When ThTc3C [Pm-3m] is calculated with r²SCAN+rVV10, the E_f is -0.07 eV/atom.
When Ta5W2Mo2B2 [Cmmm] is calculated with r2SCAN meta-GGA, the modulus of rigidity is 113 GPa and the modulus of elasticity is 297 GPa.
We ran r²SCANh on Sr3TeO6 [P21/c] and found that its computed min. direct gap is 5.26 eV, its density ρ is 5.46 g/cm^3 and its E_hull (compound itself excluded from the hull) is 6 meV per atom.
We ran DFT-LDA on B1 YTe and found that its bulk elastic modulus is 74 GPa. In the lab, it shows a bulk modulus of 67 GPa (powder, high-pressure energy-dispersive XRD).
When Tl6Se3I [P21/m] is calculated with r²SCAN+rVV10, the modulus of rigidity is 6 GPa and the modulus of elasticity is 15 GPa.
We ran r2SCAN meta-GGA on CaScTe2 [R-3m] and found that its bulk elastic modulus is 52 GPa.
When Lu2MoO6 [P2/c] is calculated with r2SCAN meta-GGA, the density ρ is 8.43 g/cm^3, the E_hull (compound itself excluded from the hull) is -29 meV per atom and the atomization energy per atom is 6.64 eV/atom.
When K2Sn2O3 [C2/m] is calculated with HSE06 hybrid DFT, the computed E_g is 1.73 eV.
We ran r²SCAN with independent particles and HSE06's gap, at long wavelengths on Cu2CdGeTe2Se2 [C2] and found that its long-wavelength birefringence in the independent-particle approximation is 0.181 and its index of refraction n(λ → ∞) at the independent-particle level is 3.18.
We ran Meep, on r²SCAN with the gap of HSE06 on NiPt(CN)6 [Fm-3m] and found that its wire-grid polarization extinction ratio (PER) at 193 nm is 1.5 dB and its TM transmittance of the wire grid at 193 nm is 87 %.
We ran r2SCAN meta-GGA on the (010) surface plane of GaAsO4 [Cmmm] and found that its IP is 8.00 eV.
When La3YSn4O14 [R-3m] is calculated with r2SCAN meta-GGA, the modulus of rigidity is 89 GPa and the modulus of elasticity is 229 GPa.
When In8PbSn2 [I4/mmm] is calculated with r2SCAN meta-GGA, the density ρ is 7.62 g/cm^3, the atomization energy per atom is 2.55 eV/atom and the DOS at E_F is 0.46 per eV per atom.
When CuNbMo2Se6 [Cmc21] (gap: HSE06, wavelength: 248, thickness: 500) is calculated with r²SCAN with independent particles and HSE06's gap, the polarization anisotropy of the absorption onset is 0.61 eV, the abs. coeff. (248 nm) is 96.41 per μm, the maximum theoretical power conversion efficiency (PCE) of a solar absorber layer 500 nm thick is 24.2 % and the independent-particle electronic dielectric constant is 13.00.
When BeB2CN4 [P-6] is calculated with HSE06 hybrid DFT, the E_f is -0.95 eV/atom.
When ZnMnSe2 [I-42d] is calculated with r2SCAN meta-GGA, the largest site-resolved magnetic moment is 4.25 Bohr magnetons, the J_s is 0.00 T and the energy gain of the FM state over the most stable alternative spin configuration is -81 meV per magnetic atom.